Computed values

1. alpha-GeSe (Pnma, No. 62), sheet, 2 ML: r2SCAN meta-GGA EA 3.47 eV; vs observed: GeSe (Pnma): electron affinity = 4.27 eV (ionisation energy less the band gap)
2. Cl₂ILi₃(110) slab (I4/mmm, No. 139), 13.7 Å slab: DFT (PBEsol) EA 1.50 eV
3. SSeZr (P3m1, No. 156), sheet, 2 ML: vdW-DF-C09 (remark: doubtful) EA 5.16 eV
4. TlInI₂ (thallium indium iodide), sheet: DFT (PBE) (remark: doubtful) EA 2.69 eV